Computed values

| crystal | symmetry | case | theory | remark | result | measured |
|---|---|---|---|---|---|---|
| Be₂CoNi | Fm3̄m, #225 | - | r2SCAN | - | E_form -0.35 eV/atom | - |
| ordered Rb₀.₅K₀.₅CuTe | Cm, #8 | - | r2SCAN | - | ρ_calc 4.47 g cm⁻³; energy relative to competing phases 12 meV atom⁻¹; cohesive energy of the solid 3.02 eV/atom | - |
| Al₃Hg₂NiPd₃ | I4mm, #107 | - | r2SCAN | - | ρ_calc 10.28 g cm⁻³; energy relative to competing phases 41 meV atom⁻¹; cohesive energy of the solid 3.78 eV/atom; density of states at the Fermi level 0.34 per eV per atom | - |
| GeHg₂O₄ | Fddd, #70 | Cuᵢ | r2SCAN | may include the filling of a band | binding energy E_b of one inserted Cu atom -1.14 eV | - |
| BrNbTe(100) surface | C2/m, #12 | - | r²SCAN+D4 | - | surface energy γ 0.13 J m-2 | - |
| GaLa₂O₆Sc | P2₁/c, #14 | - | r2SCAN | - | bulk elastic modulus 168 GPa | - |
| MgHf2 | P-3m1 | - | r2SCAN | - | ρ_calc 9.35 g cm⁻³; cohesive energy of the solid 4.78 eV/atom; density of states at the Fermi level 0.654 per eV per atom | - |
| La2YMgO5Cl | P21/c | - | HSE06 | - | computed E_g 5.21 eV | - |
| Zr5Sn4 | P63/mcm | - | r2SCAN | - | bulk elastic modulus 111 GPa | - |
| Si39P2Se40S39 | P1 | - | vdW-DF3-opt2 | - | E_form -0.50 eV/atom | - |
| ordered Tl₃CdBr₁.₅Cl₃.₅ | Cm, #8 | - | r²SCAN+rVV10 | - | magnetic moment per atom 0.00 μB per atom | - |
| AlClO | Pmmn, #59 | - | r²SCAN+rVV10 | - | E_form -2.69 eV/atom | formation enthalpy = -794.8 kJ/mol (powder, 298 K, solution calorimetry) |
| Hf₂(OH)₂C | R3̄m, #166 | - | r²SCAN+D4 | - | volume 10.0 A^3/atom | - |
| Ag₃NaO₁₂Ru₄ | R3̄m, #166 | - | r2SCAN | - | computed E_g (direct) 0.41 eV | - |
| Co₁₀ThY | P6/mmm, #191 | - | r2SCAN | - | largest site-resolved magnetic moment 1.84 μ_B; saturation magnetic polarisation J_s 1.04 T; magnitude of the spin polarisation of the Fermi-level density of states 77 % | - |
| Ga₃Ni₈Sn₁₀Zn₃ | R3m, #160 | - | r2SCAN | - | bulk elastic modulus 105 GPa | - |
| O₆Si₂Sn(100) surface | C2/c, #15 | - | r2SCAN | - | surface energy γ 1.05 J m-2 | - |
| K₂S₉Sc₆(21̄1̄2) surface | P3̄1m, #162 | - | r2SCAN | - | work function 3.21 eV | - |
| Sr3Hg9TeS11 | P1 | - | r²SCAN+rVV10 | - | E_form -0.76 eV/atom | - |
| HgIn₄Se₃ | Pmn2₁, #31 | Hᵢ | the study of a defect (r²SCAN+rVV10, against HSE06's band edges) | - | ΔE_f of the defect at midgap under optimal growth conditions for its formation 1.07 eV | - |
| Ga12O17 | C2/m | (100) surface | r2SCAN | - | ΔE_ads (molecularly adsorbed H₂O, this calculation's functional) -0.87 eV | - |
| Ho₃Li₄ScTe₈ | R3̄m, #166 | - | r²SCAN+rVV10 | - | modulus of elasticity in shear 24 GPa; elastic modulus 59 GPa | - |
| BaO₃Ti | Cmcm, #63 | - | r2SCAN | - | ρ_calc 4.31 g cm⁻³; energy relative to competing phases 62 meV atom⁻¹; cohesive energy of the solid 6.39 eV/atom | BaO3Ti (tetragonal, P4mm): density = 6.02 g/cm³ (calculated from crystal structure) |
| Mn₄O₉Sb₂ | P3̄c1, #165 | - | r²SCAN+U | - | volume 11.8 A^3/atom | - |
| AlSi₅Zr₃(010) surface | Cmcm, #63 | - | r2SCAN | - | work function 4.05 eV | - |
| AgPH2S | P41 | - | r2SCAN | - | ρ_calc 3.10 g cm⁻³; cohesive energy of the solid 2.86 eV/atom | - |
| CaN₈Ti₇ | Fm3̄m, #225 | - | r2SCAN | - | modulus of elasticity in shear 186 GPa; elastic modulus 454 GPa | - |
| 1T-CrTe2 | P-3m1 | scheme: MBD-FI, parts: layers | HSE06+TS (on r²SCAN+rVV10's structures) | - | HSE06 exfoliation energy E_exf with TS dispersion correction 29.3 meV/Å² | - |
| C₃In₁₁N₁₅ | P31m, #157 | - | r2SCAN | - | volume 15.9 A^3/atom | - |
| B₁₈Ba₅ | P4/mmm, #123 | - | r²SCAN+rVV10 | - | modulus of elasticity in shear 56 GPa; elastic modulus 130 GPa | - |
| GaLa₆Te₅ | P3̄m1, #164 | - | rev-vdW-DF2 | - | volume 33.1 A^3/atom | - |
| B₂O₅Ti | P2₁/c, #14 | - | the study of doping limits (r²SCAN, against HSE06's band edges) | - | VBM-referenced Fermi energy at the hole-doping limit 1.43 eV; n-type pinning energy below the CBM -0.81 eV | - |